## BaSnS2 (P21/c)
vdW-DF-cx results
formation energy from the elements: -1.40 eV/atom

## double perovskite Cs₂TlAgBr₆
AM05 results
formation energy from the elements: -1.01 eV/atom

## Heusler Co$_2$FeGa
DFT (PBEsol) results
atomic volume: 11.2 Å³ per atom
observed: volume = 11.80 Å³/atom (diffraction)

## Ag$_2$PdO$_2$ (No. 71)
HSEsol results
formation energy from the elements: -0.24 eV/atom

## barium manganese fluoride (No. 36)
optB86b-vdW results
polycrystalline shear modulus G: 21.1 GPa
effective isotropic Young modulus Y: 56.0 GPa
Poisson's ratio (polycrystalline average): 0.329
second-order elastic constant C$_{11}$: 135 GPa
second-order elastic constant C$_{12}$: 41.8 GPa
second-order elastic constant C$_{13}$: 58.1 GPa

## calcium hydroxide (No. 164)
r2SCAN0 results
calculated VBM–CBM gap: 7.16 eV

## Heusler Rh$_2$MnSn (No. 225)
AM05 results
formation energy from the elements: -0.41 eV/atom

## Rb$_2$In$_2$(Te$_4$O$_{10}$)(TeO$_3$)$_2$ (No. 2)
RPBE results
calculated VBM–CBM gap: 3.09 eV